DFT results

crystal; space group; system; method; remark; result; expt.
ScInGa2O6; P-3m1; -; DFT (PBE); doubtful: it includes the strain energy of another functional's geometry; ΔE_f -2.15 eV/atom; -
La2HfN2Se2; P-6m2; -; DFT (PBE); -; cell volume per atom 21.6 Å3/atom; -
Ta4SeTe; -; sheet, +2.25% in-plane uniaxial strain perpendicular to the shortest lattice vector; WC; -; D(E) averaged from about 0.2 eV below to about 0.2 eV above E_F 0.732 states/eV per atom; -
V2WMo; Fm-3m; -; DFT (r2SCAN); -; "D(E) averaged from about 0.2 eV below to about 0.2 eV above E_F 0.733 states/eV per atom; mean Fermi velocity ⟨v_F⟩ 6.022 10⁵ m/s"; -
indium; R-3m; -; DFT (PBEsol); -; "ρ 7.540 g cm⁻³; avg. NN distance r_NN 3.244 Å; lattice parameter a 3.348 Å; unit-cell parameter c 7.817 Å; average In-site bond length (6 nearest neighbors) 3.244 Å"; In (distorted ccp, I4/mmm): density 7.31 g/cm³
Ga2AlN3; P3m1; under 4 GPa pressure; DFT (PBEsol); -; volume strain ε_V -1.961 %; -
FePt4Ni3; P4mm; -; PET-OMat-S (machine-learned potential); without LO-TO splitting; highest optical phonon frequency at Γ 236 cm⁻¹; -
WSSe; P-6m2; -; GW (G₀W₀@PBE); -; calculated E_g 1.20 eV; WSSe (P3m1): optical gap 1.9 eV (film, 1 layer, 0 K, photoluminescence)
BiSbSe3; Cc; -; DFT (PBEsol); -; "ρ 7.005 g cm⁻³; avg. NN distance r_NN 2.718 Å; lattice parameter a 10.49 Å; lattice parameter b 7.451 Å; unit-cell parameter c 7.254 Å; conventional unit cell angle β 108.3 °"; -
CoAg2Al; P3m1; -; PET-OMat-S (machine-learned potential); -; lowest optical-branch frequency at the BZ center (negative for an imaginary mode) 55.18 cm⁻¹; -
Cu6STe5; Pmm2; (001) plane strained biaxially by +0.5%; PBE+D3(BJ); -; cell volume per atom 20.5 Å3/atom; -
V2SSe3; P3m1; +2% biaxial strain in the (0001) plane, other dimensions held; r2SCAN+rVV10; -; "D(E) averaged from about 0.2 eV below to about 0.2 eV above E_F 0.146 states/eV per atom; spin polarisation in the vicinity of the Fermi level 3.77 %; highest spin moment of any atom 1.107 μB"; -